a test of r2SCAN+U's magnetic order (no splitting calculated) run on Fe₂O(AsO₄) (P2₁/c) finished: mean altermagnetic splitting in HSE06 = 0.000 eV
r2SCAN run on SnSb₂ (P3̄m1) finished: net magnetic moment = 0.00 μB per atom
r2SCAN run on CaEuSi4 (P-3m1) finished: net magnetic moment = 1.16 μB per atom
HSE06 run on TaO2F (P21/c) finished: theoretical least direct gap = 4.89 eV [experiment: TaO2F (Pm-3m): optical gap 4.1 eV (powder, diffuse reflectance)]
r2SCAN run on LaNi₃Ga₂ (P6/mmm) finished: theoretical band gap = 0.00 eV
PBE+D3 run on VI2 (P-3m1) finished: formation energy = -0.42 eV per atom [experiment: formation enthalpy -252 kJ/mol (CdI2 type)]
r2SCAN run on Sc₂Rh₅CuB₂ (P4/mmm) finished: theoretical band gap = 0.00 eV
r2SCAN run on Ba₂Mn₃As₄ (Ibam) finished: formation energy = -0.89 eV per atom
r2SCAN+U run on MnNbO₃ (P1̄) finished: density = 5.52 g/cm³, energy above competing phases = 43 meV/atom
r2SCAN run on TiPt₂Zn (I4/mmm) finished: volume = 14.7 Å³ per atom
r2SCAN run on NaPrTe₂ (Fd3̄m) finished: volume = 34.1 Å³ per atom [experiment: volume 33.19 Å³/atom (diffraction)]
r2SCAN run on SrHgSn (P63mc) finished: volume = 29.3 Å³ per atom
HSE06 run on Na2UTe2O10 (C2/m) finished: theoretical least direct gap = 4.02 eV
r2SCAN+rVV10 run on zirconium nitride chloride (P4/nmm) finished: net magnetic moment = 0.00 μB per atom
r2SCAN run on barium monoferrite (Fmmm) finished: net magnetic moment = 0.00 μB per atom
r2SCAN run on CeSbSe (P4/nmm) finished: volume = 27.4 Å³ per atom